Computed values

DFT (PBEsol) gives MgSr<sub>2</sub>Te<sub>3</sub> (No. 164) a CBM effective mass of 0.35 mₑ.
DFT (PBEsol) gives TaWNbRu (F-43m) (remark: doubtful) a Fermi-surface average of v<sub>F</sub> of 3.087 10⁵ m/s.
DFT (LDA) gives KNO<sub>2</sub> (No. 5) a cell volume per atom of 16.4 Å^3/atom. Experiment gives KNO2 (Cm) a volume of 18.41 Å³/atom (diffraction).
DFT (LDA) gives ZnCu<sub>2</sub>SiS<sub>2</sub>Se<sub>2</sub> (No. 42) (biaxial ε<sub>∥</sub> = -3%, (001) plane) (remark: without LO-TO splitting) a highest optical phonon frequency at Γ of 483 cm^-1.
DFT (PBEsol) predicts that VHf<sub>3</sub>Co<sub>4</sub> (No. 229) has an electronic density of states near the Fermi level (within about 0.4 eV) of 0.916 states/eV per atom, a spin polarization P close to the Fermi level of 34.39 %, a VRH shear modulus G of 68.17 GPa, a Young's modulus E in the Hill approximation of 180.9 GPa, a maximum phonon frequency at Γ (simulation cell) of 205.2 cm^-1 and a max. atomic spin moment m<sub>s</sub> of 1.513 μB.
DFT (PBEsol) gives SnInLaSr (No. 216) a computed bandgap of 0.00 eV.
BLYP predicts that Ga<sub>3</sub>AgBa (No. 107) (biaxial ε<sub>∥</sub> = +0.8%, (001) plane) has an electronic density of states near the Fermi level (within about 0.2 eV) of 0.492 states/eV per atom, an energy relative to the unstrained structure of 0.374 meV atom⁻¹ and an average in-plane stress (tensile positive) of 0.364 GPa.
WC predicts that Sc2SiGe (Pm) has an electronic density of states near the Fermi level (within about 0.4 eV) of 0.532 states/eV per atom.
HSE06+BSE predicts that SnSrO<sub>3</sub> (No. 74) has a n at 589 nm including e–h interaction of 2.055.
DFT (PBEsol) gives LiSbO<sub>2</sub> (No. 15) (remark: without LO-TO splitting) a highest optical phonon frequency at Γ of 588 cm^-1.
TM predicts that Sr<sub>4</sub>GeSeI<sub>2</sub> (No. 10) has an E<sub>f</sub> of -1.51 eV/atom.
DFT (r2SCAN) predicts that BaPd2Sn (R-3m) has an electronic density of states near the Fermi level (within about 0.2 eV) of 0.583 states/eV per atom and a Fermi-surface average of v<sub>F</sub> of 6.198 10⁵ m/s.